| Crystal | Space group | Case | Theory | Remark | Result | observed |
|---|---|---|---|---|---|---|
| rhombohedral KAu₃Tl₂As₂ | R3̄m | - | r²SCAN+rVV10 | - | mass density 9.61 g/cm³; energy of cohesion 3.11 eV/atom | - |
| orthorhombic AgInS₂ | - | - | r2SCAN | - | ion-clamped dielectric constant (r²SCAN) 6.46 | - |
| orthorhombic NaMnF₃ | Fddd | gap: HSE06, wavelength: 589, thickness: 500 | an independent-particle absorption spectrum (r²SCAN+U, shifted to HSE06's gap) | - | theoretical optical absorption edge minus bandgap 1.29 eV; spread in the absorption edge across light polarizations 0.55 eV; α at λ = 589 nm 0.00 per μm; maximum theoretical power conversion efficiency (PCE) of a solar absorber layer 500 nm thick 0.0 %; n(589 nm) 1.39; optical birefringence at 589 nm 0.015 | NaMnF3 (Pnma): refractive index = 1.425 (powder, at 589 nm, grain immersion in white light) |
| orthorhombic LiSi₂B | C222₁ | - | r2SCAN | - | theoretical energy gap 0.16 eV | - |
| K2CuFeF6 | Fm-3m | - | r2SCAN | - | mass density 3.77 g/cm³; energy above the lowest-energy combination of other phases 53 meV/atom; total density of states (TDOS) at EF 0.61 per eV per atom | - |
| monoclinic Sr₂HfGeO₆ | C2/m | - | DD-r²SCANH with spin-orbit coupling | - | DD-r2SCANH minimum direct gap minus fundamental gap 0.00 eV | - |
| Li2ZnBe2Se4 | I-42m | - | r²SCANh | - | theoretical smallest direct band-gap energy Eg,dir 3.08 eV; mass density 4.15 g/cm³; energy above the lowest-energy combination of other phases 219 meV/atom | - |
| orthorhombic MnThTe₃ | Cmcm | - | HSE06 | - | theoretical smallest direct band-gap energy Eg,dir 1.04 eV | - |
| hexagonal BaSn₃ | P6₃/mmc | - | r2SCAN | - | cell volume per atom 32.3 Å³/atom | volume = 30.93 Å³/atom (120 K, diffraction) |
| Hg4CdO5 | C2 | - | r²SCAN+rVV10 | - | mass density 10.70 g/cm³; energy of cohesion 2.47 eV/atom | - |
| monoclinic Li₂Ca₂BeO₄ | C2/m | - | r2SCAN | - | enthalpy of formation -2.57 eV/atom | - |
| HoAuSi | P63mc | - | PBE | - | cell volume per atom 20.4 Å³/atom | - |
| triclinic SrBC₂Cl | P1 | - | r2SCAN | - | shear modulus 41 GPa; elastic modulus (E) 97 GPa | - |
| orthorhombic Lu₂Te₃ | Fddd | - | r²SCAN+D4 | - | cell volume per atom 32.8 Å³/atom | - |
| monoclinic AgSnP₂Se₆ | C2 | - | optB86b-vdW | - | enthalpy of formation -0.14 eV/atom | - |
| trigonal Eu₂AsH₂ | P3̄m1 | - | r2SCAN | - | enthalpy of formation -0.90 eV/atom | - |
| Ba4Ti2O7 | C2/m | double counting: fixed, kelvin: 600 | PBEsol+DMFT at 600 K with a fixed double counting | - | minimum of the magnetic-ion character at the VBM and at the CBM (DMFT, 0 if gapless or if the gap is set by a wide band) 0.0 % | - |
| orthorhombic TlHgF₃ | Cmcm | without spin polarization | r²SCAN+rVV10 | - | mass density 8.98 g/cm³; energy of cohesion 2.90 eV/atom | - |
| hexagonal RbTaTe₃ | P6₃/mmc | - | HSEsol | - | cell volume per atom 35.2 Å³/atom | - |
| monoclinic ThP₂O₇ | C2/c | - | DD-r²SCANH with spin-orbit coupling | - | DD-r2SCANH minimum direct gap minus fundamental gap 0.00 eV | - |
| monoclinic KIrBr₂F₄ | C2/c | - | r2SCAN | - | enthalpy of formation -1.64 eV/atom | - |
| orthorhombic NaMnO₂ | Cmcm | - | r²SCAN+rVV10 | - | maximum local magnetic moment 3.00 μ_B; net magnetization 0.00 T; ferromagnetic stabilization energy relative to the lowest competing magnetic order -168.6 meV per magnetic atom | NaMnO2 (C2/m): ordered moment = 2.92 μB (for Mn, neutron powder diffraction) |
| rhombohedral BaMg₂V₂O₈ | R3̄ | - | r²SCAN+rVV10 | - | cell volume per atom 12.6 Å³/atom | BaMg2V2O8 (I41/acd): volume = 12.55 Å³/atom (diffraction) |
| triclinic Eu₂HBO₅ | P1 | - | r2SCAN | the magnetic order is undecided | maximum local magnetic moment 5.97 μ_B; net magnetization 1.32 T; ferromagnetic stabilization energy relative to the lowest competing magnetic order 0.0 meV per magnetic atom | - |